{"formula": "LuAl3C3", "sg": "P63/mmc, #194", "xc": "r²SCAN", "mean atomic volume [A^3/atom]": 12.1}
{"formula": "Sc3Rh4Si4", "sg": "Immm, #71", "xc": "r²SCAN", "formation energy [eV per atom]": -1.09}
{"formula": "K3BiO3", "sg": "I-43m, #217", "xc": "r²SCAN", "magnetization M [Bohr magnetons per atom]": 0.00}
{"formula": "sodium dysprosium tungstate", "sg": "I-4, #82", "xc": "r²SCAN", "density [g cm⁻³]": 7.49, "formation energy with respect to competing phases [meV per atom]": -25}
{"formula": "Ca2BiScO6", "sg": "P21/c, #14", "xc": "HSE06", "computed Eg [eV]": 3.71}
{"formula": "TiCoPt", "sg": "I4mm, #107", "xc": "r²SCAN", "largest atomic magnetic moment [Bohr magnetons]": 1.72, "spontaneous magnetization [T]": 0.36, "magnitude of the spin polarisation of the Fermi-level density of states [%]": 36, "min(E_non-FM) − EFM [meV per magnetic atom]": 16}
{"formula": "ZnGa2GeN4", "sg": "I-42m, #121", "case": "(103) slab", "xc": "r²SCAN", "specific surface energy [J m⁻²]": 2.39}
{"formula": "HfMoTc", "sg": "Imma, #74", "xc": "r²SCAN", "density [g cm⁻³]": 11.90, "formation energy with respect to competing phases [meV per atom]": 85, "energy of cohesion [eV per atom]": 6.37, "DOS(EF) [per eV per atom]": 0.79}
{"formula": "Pd4Cu3Sb", "sg": "P4/mmm", "xc": "r²SCAN+rVV10", "formation energy [eV per atom]": -0.24}
{"formula": "Li5Cu2Ni3O10", "sg": "P-1, #2", "xc": "r²SCAN", "formation energy [eV per atom]": -1.43}
{"formula": "gamma-Ba4Ta2O9", "sg": "P63/m, #176", "xc": "HSE06", "computed smallest direct band-gap energy Eg,dir [eV]": 5.62}
{"formula": "MoRu2", "sg": "C2/m, #12", "case": "(20-1) slab", "xc": "RPA, on RPBE's structures", "RPA adsorption energy of CO [eV]": -1.50}
{"formula": "Sr7LuZr8(BO3)16", "sg": "P1, #1", "xc": "r²SCAN0", "mean atomic volume [A^3/atom]": 11.9}
{"formula": "strontium disilicide", "sg": "Pnma, #62", "xc": "r²SCAN+rVV10", "density [g cm⁻³]": 3.12, "formation energy with respect to competing phases [meV per atom]": 43, "energy of cohesion [eV per atom]": 4.26, "lab value": "SrSi2 (cubic, P4332): density = 3.45 g/cm³ (about 1.5 wt% Ca impurity, X-ray density)"}
{"formula": "Eu3Pt13B2", "sg": "P6/mmm, #191", "xc": "r²SCAN+rVV10", "K0 [GPa]": 192}
{"formula": "Ba2Mg(PO4)2", "sg": "P21/c, #14", "xc": "r²SCAN", "density [g cm⁻³]": 4.26, "formation energy with respect to competing phases [meV per atom]": 4, "energy of cohesion [eV per atom]": 5.77}
{"formula": "CaSc2O", "sg": "R-3m, #166", "xc": "HSE06", "computed Eg [eV]": 0.00}
{"formula": "NbAu2", "sg": "P6/mmm, #191", "xc": "r²SCAN", "mean atomic volume [A^3/atom]": 17.2, "lab value": "volume = 16.89 Å³/atom (diffraction)"}
{"formula": "La24Al7RhO48", "sg": "Cm", "xc": "PBEsol", "mean atomic volume [A^3/atom]": 15.3}
{"formula": "Ta2ReS6", "sg": "Cm, #8", "case": "(001) slab", "xc": "r²SCAN+rVV10", "specific surface energy [J m⁻²]": 0.20}
{"formula": "Ni2MnGa", "sg": "P4/mmm", "xc": "r²SCAN", "K0 [GPa]": 167, "lab value": "Ni2MnGa (Fm-3m): bulk modulus = 133 GPa"}
{"formula": "CsCl-type MgPd", "case": "(211) slab", "xc": "r²SCAN", "specific surface energy [J m⁻²]": 1.37}
{"formula": "Li16Mn7VTe8O48", "sg": "R3", "xc": "r²SCAN+U", "density [g cm⁻³]": 5.14, "formation energy with respect to competing phases [meV per atom]": 70}
{"formula": "La2Mn2O3Se2", "sg": "I4/mmm, #139", "xc": "r²SCAN", "K0 [GPa]": 83}
{"formula": "cubic perovskite barium thorate", "xc": "r²SCAN, averaged at 300 K, over all directions", "direction-averaged hole mass [m_e]": 0.73}
{"formula": "La3Te4", "sg": "I-43d, #220", "case": "(321) slab", "xc": "PBEsol", "specific surface energy [J m⁻²]": 0.60}
{"formula": "Mg2Ti3O8", "sg": "P63mc, #186", "case": "Zn(i) center", "xc": "r²SCAN, against HSE06's band edges", "deepest defect level measured from the nearest band edge [eV]": 0.73}
{"formula": "KInTe2", "sg": "I4/mcm, #140", "xc": "r²SCAN+rVV10", "density [g cm⁻³]": 5.01, "formation energy with respect to competing phases [meV per atom]": -93, "energy of cohesion [eV per atom]": 3.03}
{"formula": "ordered Zr0.25Ti0.75N", "sg": "Cmmm, #65", "xc": "PBEsol", "K0 [GPa]": 288}
{"formula": "AsO2", "sg": "Pnma", "xc": "r²SCAN+D4", "energy barrier for interlayer sliding [meV Å⁻²]": 52.47, "interlayer sliding barrier (at the harder gap if there are two) [meV Å⁻²]": 52.47}
{"formula": "ZnIn2GeN4", "sg": "Pc, #7", "xc": "G0W0@r²SCAN", "computed G0W0 band gap [eV]": 1.62}
{"formula": "Pa3Ge", "sg": "Pm-3m, #221", "xc": "r²SCAN", "remark": "with spin-orbit coupling", "formation energy with respect to competing phases [meV per atom]": 48}